Computed values

r²SCAN+rVV10 run on Hf2Mo3N6W (P3m1), +1.6% uniaxial strain along [0001], other dimensions held finished: computed bandgap energy = 0.0 eV
HSE06@PBE run on CaF2 (Pnma) finished: computed bandgap energy = 9.6 eV [experiment: CaF2 (Fm-3m): band gap = 12.0 eV (approximate value)]
DFT-PBE run on CuNi (R-3m), on the lattice of IrCu finished: computed bandgap energy = 0.0 eV
DFT-PBEsol run on NiAs-type MoN, -0.8% biaxial strain in the (10-10) plane finished: computed bandgap energy = 0.0 eV [experiment: unstrained MoN (P63mc): band gap = 0 eV (a metal, no gap)]
WC run on Ta2AsP (Imm2) finished: computed bandgap energy = 0.0 eV
HSE06@PBE run on HO2Ta (P4/mmm), on the lattice of TaO2F finished: computed bandgap energy = 2.9 eV
DFT (LDA) run on O2SnZn (P4mm), at 6 GPa finished: computed bandgap energy = 0.6 eV
r²SCAN+rVV10 run on Mo2SSeTe2 (P3m1), +1% biaxial strain in the (0001) plane (remark: doubtful: the gap is so narrow that the bands may be crossed or inverted) finished: computed bandgap energy = 0.1 eV